DFT results

PET-MAD-S 1.6 (machine-learned potential) run on tetragonal KCdSb (P4/nmm, tetragonal), -3% biaxial (001) strain at constant perpendicular cell length finished: softest optical mode frequency at q = 0 (negative if unstable) = 51.82 1/cm
DFT-PBEsol run on cubic Ba2OsAlO6 (Fm-3m, cubic) (remark: not the ground state) finished: softest optical mode frequency at q = 0 (negative if unstable) = 136.0 1/cm
MACE-MPA-0 (machine-learned potential) run on Zn8S4Se3Te (P3m1) finished: softest optical mode frequency at q = 0 (negative if unstable) = 23.89 1/cm
PET-OMat-S (machine-learned potential) run on tetragonal Al3PAs2 (I-4m2, tetragonal) finished: softest optical mode frequency at q = 0 (negative if unstable) = 90.00 1/cm
PBE+D3(BJ) run on trigonal WMoSe2Te2 (P3m1, trigonal), ε_biax = +2.25% in the (0001) plane finished: softest optical mode frequency at q = 0 (negative if unstable) = 27.85 1/cm
DFT-PBE run on tetragonal ScAlN2 (P4/mmm, tetragonal), +3% biaxial (100) strain at constant perpendicular cell length finished: softest optical mode frequency at q = 0 (negative if unstable) = -142.3 1/cm
DFT-PBEsol run on AlB2-type tantalum diboride finished: softest optical mode frequency at q = 0 (negative if unstable) = 413.0 1/cm
SevenNet-0 (machine-learned potential) run on rhombohedral Sc2LaAlO6 (R3, rhombohedral) finished: softest optical mode frequency at q = 0 (negative if unstable) = 93.93 1/cm
DFT (r2SCAN) run on hexagonal SrAu5 (P6/mmm, hexagonal), ε_[0001] = +1.5%, uniaxial finished: softest optical mode frequency at q = 0 (negative if unstable) = 37.37 1/cm
DFT-PBE run on orthorhombic FeIr2Sn3 (Cmmm, orthorhombic) finished: softest optical mode frequency at q = 0 (negative if unstable) = 30.03 1/cm
DFT-PBEsol run on rhombohedral WMo (R-3m, rhombohedral), 9 GPa finished: softest optical mode frequency at q = 0 (negative if unstable) = 140.0 1/cm
SevenNet-0 (machine-learned potential) run on orthorhombic NaLaZr2O6 (Imm2, orthorhombic), ε_biax = +3.6% in the (001) plane finished: softest optical mode frequency at q = 0 (negative if unstable) = -44.09 1/cm
MACE-MPA-0 (machine-learned potential) run on tetragonal K2CoNiF6 (P4/mmm, tetragonal) finished: softest optical mode frequency at q = 0 (negative if unstable) = 95.27 1/cm
DFT-PBE run on trigonal AlBNP (P3m1, trigonal), constrained to the GaBNP lattice finished: softest optical mode frequency at q = 0 (negative if unstable) = 187.1 1/cm
DFT-PBEsol run on tetragonal strontium lanthanum gallate (I4mm, tetragonal), ε_[110] = +2%, uniaxial finished: softest optical mode frequency at q = 0 (negative if unstable) = 79.96 1/cm, mean electronic dielectric constant ε_∞ = 4.528, n_∞ (orientational average) = 2.128 [experiment: unstrained SrLaGaO4 (tetragonal, I4/mmm): electronic permittivity = 4.54 (along a, infrared reflectance); unstrained SrLaGaO4 (alloy, I4/mmm): refractive index = 2.0189 (in the basal plane, ellipsometry at 488 nm)]
PBE+D3 run on germanium carbide, 2D form, ε = +1.6% along the shortest lattice translation, zero transverse strain finished: softest optical mode frequency at q = 0 (negative if unstable) = 299.1 1/cm
DFT-PBEsol run on rock-salt scandium nitride (Fm-3m, cubic), ε_biax = +1% in the (111) plane finished: softest optical mode frequency at q = 0 (negative if unstable) = 293.1 1/cm
PET-OMAD-S (machine-learned potential) run on tetragonal TaVC2 (P4/mmm, tetragonal) finished: softest optical mode frequency at q = 0 (negative if unstable) = 166.9 1/cm
PET-OMat-S (machine-learned potential) run on tetragonal Zr2GeSiS2 (P-4m2, tetragonal), ε_biax = +1.6% in the (001) plane finished: softest optical mode frequency at q = 0 (negative if unstable) = 122.7 1/cm
PET-OMat-S (machine-learned potential) run on cubic NbRu2 (Fd-3m, cubic) finished: softest optical mode frequency at q = 0 (negative if unstable) = -73.66 1/cm
PET-OMat-S (machine-learned potential) run on orthorhombic RhAgCu2 (Pmm2, orthorhombic) finished: softest optical mode frequency at q = 0 (negative if unstable) = 88.65 1/cm
PET-OMat-S (machine-learned potential) run on monoclinic Co3ZnF8 (P2/m, monoclinic) finished: softest optical mode frequency at q = 0 (negative if unstable) = 53.71 1/cm
PBE+D3(BJ) run on Cd2STe (P3m1) finished: softest optical mode frequency at q = 0 (negative if unstable) = 27.30 1/cm
DFT-PBE run on Sr2ZrMnO6 (P4/mmm) (remark: not the ground state) finished: softest optical mode frequency at q = 0 (negative if unstable) = -317.7 1/cm
PET-MAD-S 1.6 (machine-learned potential) run on cubic Li2CuBi (Fm-3m, cubic) finished: softest optical mode frequency at q = 0 (negative if unstable) = -36.22 1/cm
DFT-PBEsol run on RbKAs2F12 (P-1) finished: softest optical mode frequency at q = 0 (negative if unstable) = 23.74 1/cm
AM05 run on AuPtCd2Pb2 (F222) finished: softest optical mode frequency at q = 0 (negative if unstable) = 38.70 1/cm
DFT-PBEsol run on cubic NbMoCo4 (F-43m, cubic) finished: softest optical mode frequency at q = 0 (negative if unstable) = -77.88 1/cm
DFT-PBEsol run on O3-NaCoO2 (R-3m), -4.5% uniaxial strain along [0001] finished: softest optical mode frequency at q = 0 (negative if unstable) = 226.5 1/cm
PET-OMat-S (machine-learned potential) run on ZrWC2 (P-6m2), +2% biaxial strain in the (0001) plane finished: softest optical mode frequency at q = 0 (negative if unstable) = 128.5 1/cm
PBE+D3(BJ) run on trigonal titanium disulfide (P-3m1, trigonal) finished: softest optical mode frequency at q = 0 (negative if unstable) = 169.3 1/cm
SevenNet-0 (machine-learned potential) run on monoclinic magnesium metasilicate (C2/m, monoclinic), ε_[010] = +1.5%, uniaxial finished: softest optical mode frequency at q = 0 (negative if unstable) = 139.6 1/cm